DFT results

GGA-PBEsol predicts that TiO2(B) [C2/m] has a bulk modulus of 195 GPa. When TiO2 (rutile, P42/mnm) is measured, the bulk modulus is 215.5 GPa (adiabatic, ultrasonic).
WC predicts that Cu2H2OS [Pm] (-2.4% uniaxial deformation along [010]) has a calculated band gap Eg of 0.00 eV.
MACE-MPA-0 (machine-learned potential) gives B2CoCuEr [I-4m2] a G_Hill of 88.20 GPa, an aggregate Young's modulus Y (VRH) of 222.5 GPa, an elastic modulus C11 of 279.2 GPa, an elastic modulus C12 of 112.1 GPa, an elastic modulus C13 of 107.6 GPa and an elastic modulus C33 of 202.3 GPa.
AM05 predicts that Cs2F6NaSc [Fm-3m] (remark: doubtful) has a harmonic average of the effective mass of holes over crystal directions of 3.199 mₑ.
GGA-PBEsol gives Ba2FeNbO6 [P4/mmm] a volume per atom of 13.2 Å^3/atom.
MACE-MPA-0 (machine-learned potential) gives AlGa2InO6 [Cm] (remark: without LO-TO splitting) a maximum zone-center phonon frequency (no LO-TO splitting) of 740 cm⁻¹.
GGA-PBEsol gives AlGa3N2Sb2 [Cm] (at 3 GPa) a DOS within ~0.2 eV of EF of 0.218 states/eV per atom.
DFT-LDA predicts that AlGaO3 [Pm-3m] has a DOS within ~0.2 eV of EF of 0.447 states/eV per atom.
GGA-PBEsol gives MgSe2Zn [P3m1] (+1.6% biaxial (0001) strain at constant perpendicular cell length) a min. optical phonon freq. at Γ (imag. as negative) of 52.74 cm⁻¹ and an average electronic part of the relative permittivity of 6.024.
MACE-MPA-0 (machine-learned potential) gives TiTaRuCu [F-43m] (remark: without LO-TO splitting) a maximum zone-center phonon frequency (no LO-TO splitting) of 211 cm⁻¹.
MACE-MPA-0+D3(BJ) (machine-learned potential) gives CdSb [Pbca] (+1.5% (001) biaxial strain) a volume per atom of 29.2 Å^3/atom. When unstrained CdSb (Pbca) is measured, the volume is 28.46 Å³/atom (diffraction).
PET-OMAD-S (machine-learned potential) predicts that GeSn5 [P3m1] (uniaxial strain ∥ [0001]: -4.5%, transverse dimensions constant) has a strain energy of 16.16 meV atom⁻¹ and a uniaxial stress (+ tensile, − compressive) of -3.556 GPa.
GGA-PBE predicts that TiSi2O6 [C222] (at 3 GPa) has a volume per atom of 15.5 Å^3/atom.
GGA-PBEsol gives Cu2PbSnTe4 [I-4] (+2.4% (100) biaxial strain) a DOS within ~0.2 eV of EF of 0.470 states/eV per atom, a strain energy of 2.484 meV atom⁻¹ and a mean in-plane stress (negative in compression) of 0.550 GPa.
GGA-PBE gives Hf3InN4 [Pm-3m] a volume per atom of 12.1 Å^3/atom.
MACE-MPA-0 (machine-learned potential) predicts that AgErNi4 [F-43m] has a G_Hill of 64.54 GPa, an aggregate Young's modulus Y (VRH) of 168.6 GPa, an elastic modulus C11 of 217.1 GPa, an elastic modulus C12 of 109.2 GPa, an elastic modulus C44 of 72.76 GPa and a Poisson's ratio (Hill) of 0.306.
HSE06@PBE gives Br4InRb [P2_1/c] a calculated band gap Eg of 2.96 eV.
r²SCAN predicts that In3N4Sc [Pc] has an average distance from the Sc site to its 4 nearest neighbors of 2.111 Å.
SevenNet-l3i5 (machine-learned potential) gives MoO12W3 [P4/mmm] a volume per atom of 14.4 Å^3/atom.
GGA-PBEsol gives GaAl4Sb5 [Cm] a harmonic average of the effective mass of holes over crystal directions of 0.146 mₑ.
GGA-PBEsol gives PZr2 [P-62m] a density of 6.534 g/cm³, an avg. NN distance rNN of 2.700 Å, a cell parameter a of 7.095 Å, a cell parameter along the c axis of 3.732 Å and an average first-shell bond length around the Zr site of 2.901 Å.
rigid-ion Morse (force field) predicts that MgZn7O8 [Pm] (-0.5% uniaxial strain along [001]) has a volume per atom of 11.7 Å^3/atom.
PBEsol+SOC gives a nanosheet of GaInS2 a calculated lowest direct bandgap of 2.153 eV.
GGA-PBEsol predicts that CCoMgNi2 [P4/mmm] has a volume per atom of 10.6 Å^3/atom.